Computed values

Within PET-OMat-S (machine-learned potential), YHfZr2 (space group P4/mmm) is found to have an elastic modulus C44 of 36.55 GPa, a νH of 0.311, a longitudinal wave speed cL in a polycrystal of 3.799 km/s, an aggregate shear-wave velocity VS of 1.988 km/s and a θD from elastic constants of 227.3 K.

Within SevenNet-l3i5 (machine-learned potential), HgPdHf4 (space group P4/mmm, No. 123) is found to have an elastic modulus C44 of 37.72 GPa, a νH of 0.420, a longitudinal wave speed cL in a polycrystal of 3.320 km/s, an aggregate shear-wave velocity VS of 1.233 km/s and a θD from elastic constants of 151.8 K.

In2GeS (space group I-42d, No. 122) was studied in PET-OMAD-S+D3(BJ) (machine-learned potential), where its elastic modulus C44 equals 25.96 GPa, its ω_max(Γ) of the simulation cell equals 255.6 cm-1, its νH equals 0.340, its longitudinal wave speed cL in a polycrystal equals 3.864 km/s, its aggregate shear-wave velocity VS equals 1.901 km/s and its θD from elastic constants equals 212.7 K.

Within PET-OMAD-S (machine-learned potential), Al2InP2As (space group I-4m2, No. 119) is found to have an elastic modulus C44 of 44.96 GPa, a νH of 0.292, a theoretical Vickers hardness (Hv, empirical model) of 5.198 GPa, a longitudinal wave speed cL in a polycrystal of 5.623 km/s, an aggregate shear-wave velocity VS of 3.046 km/s and a θD from elastic constants of 356.9 K.

Experimentally, AgInTe2 (I-42d) has a Debye temperature of 155.9 K (extrapolated to 0 K). Experimentally, AgInTe2 (diamond-like, I-42d) has a longitudinal speed of sound of 3.159 km/s (ceramic, ultrasonic resonance interference) and a transverse speed of sound of 1.516 km/s (ceramic, ultrasonic resonance interference). Within PET-OMAD-S (machine-learned potential), AgInTe2 (space group R-3m) is found to have an elastic modulus C44 of 31.35 GPa, a νH of 0.336, a longitudinal wave speed cL in a polycrystal of 3.293 km/s, an aggregate shear-wave velocity VS of 1.635 km/s and a θD from elastic constants of 184.2 K.

WSrS4 (space group I41/a, No. 88) was studied in MACE-MPA-0 (machine-learned potential), where its elastic modulus C44 equals 17.59 GPa, its νH equals 0.328, its longitudinal wave speed cL in a polycrystal equals 3.782 km/s, its aggregate shear-wave velocity VS equals 1.912 km/s and its θD from elastic constants equals 214.4 K.

ordered Mg0.8Zn0.2Se (space group R3m, No. 160) was studied in PET-MAD-S 1.6 (machine-learned potential), where its elastic modulus C44 equals 15.72 GPa, its νH equals 0.328, its longitudinal wave speed cL in a polycrystal equals 4.532 km/s, its aggregate shear-wave velocity VS equals 2.295 km/s and its θD from elastic constants equals 259.8 K.

B5N2P2As (space group I-4m2, No. 119) was studied in PBEsol, where its elastic modulus C44 equals 201.0 GPa, its νH equals 0.163, its theoretical Vickers hardness (Hv, empirical model) equals 26.94 GPa, its longitudinal wave speed cL in a polycrystal equals 10.78 km/s, its aggregate shear-wave velocity VS equals 6.840 km/s and its θD from elastic constants equals 1056 K.